Computed values

As measured, unstrained TiO2 (anatase, I41/amd) has a highest zone-centre phonon of 639 cm⁻¹ (powder, Raman). PBEsol predicts that anatase TiO2 (I41/amd, no. 141) (biaxial ε∥ = -1%, (100) plane) (remark: without LO-TO splitting) has a highest optical phonon frequency at Γ of 641 cm-1.
LDA gives GeSn2Si (Cm, no. 8) (remark: doubtful: it includes the strain energy of another functional's geometry) an enthalpy of formation of 0.19 eV/atom.
PBEsol gives Ba3Lu4O9 (R3, no. 146) (uniaxial strain ∥ [1-100]: +0.75%) (remark: without LO-TO splitting) a highest optical phonon frequency at Γ of 668 cm-1.
sX-LDA gives Au2Si (Fm-3m, no. 225) a calculated electronic band gap of 0.00 eV.
PBEsol gives NaLuS2 (R-3m) (+1.5% biaxial strain in the (0001) plane) a wavenumber of the lowest-lying optical phonon at the Brillouin zone centre (negative if imaginary) of 118.2 cm-1, a mean clamped-ion dielectric constant of 5.447, a directionally averaged long-wavelength refractive index of 2.334 and a ne − no of -0.343.
HSE06 gives In2Al2N3As (Cmm2, no. 35) a volume of 15.3 A^3/atom.
PBEsol gives TaZr2W2Mo (Amm2, no. 38) a polycrystalline longitudinal sound velocity of 4.430 km/s, a shear sound speed (polycrystalline) of 2.003 km/s and a Debye characteristic temperature from elastic data of 258.9 K.
r²SCAN gives Cu2HgSnSTe2Se (Cm, no. 8) an enthalpy of formation of -0.25 eV/atom.